crystal & symmetry & system & method & remark & result & lab value \\
\hline
BiAlO3 & Pmm2 & - & DFT (PBE) & doubtful & density of states within about 0.2 eV of the Fermi level 0.103 states/eV per atom & - \\
Ga2AlBAs4 & P3m1 & - & DFT (PBEsol) & - & lattice constant a 3.833 Å; lattice constant c 12.81 Å; density 4.857 g/cm³; mean distance to the nearest neighbour 2.308 Å; shortest distance from Ga to its first shell of neighbours 2.392 Å; longest distance from Ga to its first shell of neighbours 2.452 Å & - \\
In3As2Sb & P1 & under biaxial strain of +1.5% in the (010) plane & DFT-LDA & - & energy relative to the unstrained cell 4.350 meV/atom; mean in-plane stress, positive in tension 1.544 GPa & - \\
Ba2ZnTeO6 & Fm-3m & under biaxial strain of +2% in the (001) plane & BLYP & - & mean electron mass 0.20 m_e & - \\
InAlSb2 & P-4m2 & (001) in-plane biaxial strain of +1.5%, no out-of-plane cell relaxation & optB86b-vdW & - & computed smallest direct gap 0.330 eV & - \\
Sr2ZrTiO6 & I4/m & (110) in-plane biaxial strain of +3%, no out-of-plane cell relaxation & DFT (PBEsol) & doubtful: the result may have an error that comes from the set-up or the analysis & mean electron mass 0.79 m_e & - \\
rock-salt PbSe & Fm-3m & under biaxial strain of -0.8% in the (001) plane & HSE06 hybrid DFT & - & computed band gap 0.83 eV & unstrained PbSe (cubic, Fm-3m): band gap 0.27 eV (300 K) \\
TaTi3Si4 & Pmmm & - & PET-MAD-S 1.6 (machine-learned potential) & - & bulk modulus 139 GPa & - \\
CoPt & P6_3/mmc & AFM, alternating (10-10) planes & TPSS & - & density of states within about 0.4 eV of the Fermi level 1.400 states/eV per atom; largest spin moment on one atom 1.709 μB & CoPt (CuAuI type, P4/mmm): ordered moment 1.6 μB (for Co, ordered) \\
B4P2AsSb & Cm & - & r2SCAN meta-GGA & - & shear modulus (Hill average) 133.2 GPa; Young's modulus (Hill average) 303.6 GPa; Poisson's ratio (Hill average) 0.140; Vickers hardness (empirical estimate) 20.11 GPa; longitudinal speed of sound in a polycrystal 8.336 km/s & - \\
AlVO2Se2 & Cmmm & constrained to the AlTaO2Se2 lattice & PW91 & - & net moment 0.17 μB/atom & - \\
KNaNiF4 & Fmm2 & +2% biaxial strain in the (110) plane & r2SCAN meta-GGA & - & net moment 0.00 μB/atom & - \\
MgZn2Se3 & Imm2 & - & HSE06@PBE & - & computed band gap 2.85 eV & - \\
TiSiO4 & F222 & - & rigid-ion Morse (force field) & - & volume 16.3 Å³/atom & - \\
HfTiO4 & P-421m & +1.2% biaxial strain in the (001) plane & SevenNet-0 (machine-learned potential) & - & energy relative to the unstrained cell 3.190 meV/atom; mean in-plane stress, positive in tension 3.578 GPa & - \\
CaF2 & Fm-3m & - & DFT-LDA & - & hole mass (harmonic mean over directions) 1.870 m_e & - \\
Ba2ZrNbO6 & P4/mmm & -2.4% biaxial strain in the (100) plane & DFT (PBEsol) & - & density of states within about 0.2 eV of the Fermi level 0.196 states/eV per atom; energy relative to the unstrained cell 21.05 meV/atom; mean in-plane stress, positive in tension -10.25 GPa & - \\
LaOI & P4/nmm & - & WC & - & volume 25.5 Å³/atom & volume 26.12 Å³/atom (diffraction) \\
In2PBr & R3m & - & PBE0@PBE & - & computed smallest direct gap 2.397 eV & - \\
Be4Se3S & P-43m & under biaxial strain of -3% in the (111) plane & DFT-LDA & - & volume 14.9 Å³/atom & - \\
AuNi3In2 & P-6m2 & - & DFT (PBEsol) & - & density 11.07 g/cm³; mean distance to the nearest neighbour 2.542 Å; lattice constant a 4.404 Å; lattice constant c 5.382 Å; mean distance from the Ni site to its first shell of neighbours 2.818 Å & - \\
ThGe2 & I4_1/amd & under biaxial strain of -2.25% in the (001) plane & r2SCAN meta-GGA & - & lattice constant a 3.948 Å; lattice constant c 17.33 Å; density 9.276 g/cm³; mean distance to the nearest neighbour 2.701 Å; shortest distance from Ge to its first shell of neighbours 2.488 Å; longest distance from Ge to its first shell of neighbours 2.818 Å & unstrained ThGe2 (ZrSi2 type, Cmcm): density 8.66 g/cm³ (X-ray); unstrained ThGe2 (α, Cc (ThSi2 type), I41/amd): a = 4.133, c = 14.202 Å \\
Cs5RbI6 & P-3m1 & - & DFT (PBEsol) & - & mean electron mass 0.33 m_e & - \\
ZrSiO4 & F-43m & - & WC & - & computed band gap 5.10 eV & ZrSiO4 (body-centred tetragonal, I41/amd): band gap 6.5 eV (approximate experimental value) \\
ScSbSeTe2 & - & sheet & DFT (PBEsol) & doubtful & ionization energy 5.70 eV & - \\
InBN2 & P3m1 & - & LAK & - & mean electron mass 0.20 m_e & - \\
LuTaO4 & P-4m2 & - & r2SCAN meta-GGA & without LO-TO splitting & top optical phonon 675 cm-1 & - \\
rhombohedral LaAlO3 & - & ε_[1-100] = +2.4%, uniaxial & MACE-MPA-0 (machine-learned potential) & - & volume 11.3 Å³/atom & unstrained LaAlO3 (R-3c): volume 11.05 Å³/atom (diffraction) \\
K3SbCl6 & Fm-3m & - & DFT-LDA & - & volume 31.0 Å³/atom & - \\
Zr2Co2AsSb & R3m & - & DFT (PBEsol) & - & computed band gap 1.09 eV & - \\
hexagonal diamond Sn & P6_3/mmc & under biaxial strain of -1% in the (11-20) plane & DFT (PBEsol) & - & volume 34.4 Å³/atom & unstrained Sn (I41/amd): volume 27.06 Å³/atom (298 K, diffraction) \\
Ta6NbC7 & Immm & under biaxial strain of +1% in the (001) plane & MACE-MPA-0 (machine-learned potential) & - & volume 11.4 Å³/atom & - \\